CoFe(100) slab (space group Cmmm), film 8.5 angstroms in thickness | PBE | E_vac − EF 4.04 eV
Zr3CN2 (space group Immm), (010) surface, 4.6 Å film | PBE | E_vac − EF 2.42 eV
TaZrCu(100) slab (space group I4mm), film 4.3 angstroms in thickness | PBE | E_vac − EF 3.46 eV
NiAsSe(001) slab (space group P2₁3), film 5.9 angstroms in thickness | r2SCAN | E_vac − EF 4.96 eV
Si₂CGe(112̄0) slab (space group R3m), film 6.7 angstroms in thickness | PBEsol | E_vac − EF 4.54 eV
BaGe₅(110) slab (space group Imma), film 6.3 angstroms in thickness | WC | E_vac − EF 3.81 eV
alpha-sodium cobalt oxide(112̄0) slab, film 4.4 angstroms in thickness | PW91 | E_vac − EF 3.53 eV
BGaAlSb₃(112̄0) slab (space group P3m1), film 6.2 angstroms in thickness | PBEsol | E_vac − EF 4.46 eV
dititanium nitride(112̄0) slab (space group R3̄m), film 6.0 angstroms in thickness | PBE | E_vac − EF 3.12 eV
TiVC₂(101̄0) slab (space group R3̄m), film 3.5 angstroms in thickness | PBE | E_vac − EF 3.79 eV
CdNiTiTe₄ (space group R3m), free-standing 2D crystal, number of layers: 1 | rev-vdW-DF2 (remark: doubtful) | E_vac − EF 4.81 eV
CuAuSn, slab cut parallel to the (001) plane, approximately 13 Å thick, with Pb on the outermost Sn sites | PW91 (remark: doubtful) | E_vac − EF 4.04 eV
HfMoN₂(112̄0) slab (space group P6̄m2), film 4.4 angstroms in thickness | PBEsol | E_vac − EF 3.95 eV
W4Mo3 (space group I4/mmm), (110) surface, 11.1 Å film | r2SCAN | E_vac − EF 4.69 eV
HfTi₂N₃(101̄0) slab (space group P3̄m1), film 10.6 angstroms in thickness | AM05 | E_vac − EF 3.63 eV
Ti₂CoCuSb₂(112̄0) slab (space group R3m), film 4.2 angstroms in thickness | r2SCAN | E_vac − EF 4.34 eV
Ta₂NbC₃(001) slab (space group Immm), film 19.0 angstroms in thickness | PBE | E_vac − EF 4.16 eV
Au3In (space group Pmmn), (100) surface, 9.4 Å film | PBE | E_vac − EF 4.83 eV
Zr₂Ga(100) slab (space group I4/mcm), film 9.9 angstroms in thickness | r2SCAN | E_vac − EF 3.04 eV
NbMo (space group Cmmm), (010) surface, 11.5 Å film | PBEsol | E_vac − EF 4.59 eV
RhPd₂, slab cut parallel to the (0001) plane, ≈14-Å-thick layer, film plane {111} in the underlying cubic frame, outermost Pd exchanged for Pt | PBEsol (remark: doubtful) | E_vac − EF 5.68 eV
LaSbTe(100) slab (space group P4/nmm), film 6.6 angstroms in thickness | PBE | E_vac − EF 4.27 eV
L12 Ni₃In(111) slab, film 4.3 angstroms in thickness | PBE | E_vac − EF 4.55 eV
Ca2N (space group R-3m), (11-20) surface, 8.9 Å film | r2SCAN | E_vac − EF 2.26 eV [experiment: Ca2N (R-3m): work function = 3.5 eV (photoemission)]
ordered Sc₂S₁.₅Se₁.₅, Sc-site Cd (next to 4 S and 2 Se) in a sheet, 1 in every 8 substituted | PBE (remark: doubtful) | E_vac − EF 6.35 eV
W₂Ag(112̄0) slab (space group P3̄m1), film 4.6 angstroms in thickness | PBE | E_vac − EF 4.88 eV
gallium selenide, Ga-site Ge in a sheet, 1 in every 18 substituted | PBEsol+D3(BJ) | E_vac − EF 4.15 eV
MgYRu(010) slab (space group Cmcm), film 9.1 angstroms in thickness | PBE | E_vac − EF 3.35 eV
LiAuO(100) slab (space group I4/mmm), film 13.8 angstroms in thickness | PBE+D3(BJ)+SOC | E_vac − EF 5.86 eV
SnCuO₂ (space group P4mm), free-standing 2D crystal, number of layers: 1 | PBE+D3 (remark: doubtful) | E_vac − EF 5.00 eV
Cr₂NCl(112̄0) slab (space group P3m1), film 4.7 angstroms in thickness | PBEsol (remark: doubtful) | E_vac − EF 4.46 eV
alpha-iron(110) slab, film 17.7 angstroms in thickness | PBE | E_vac − EF 4.59 eV [experiment: work function = 5 eV (single crystal, (110) face, clean surface)]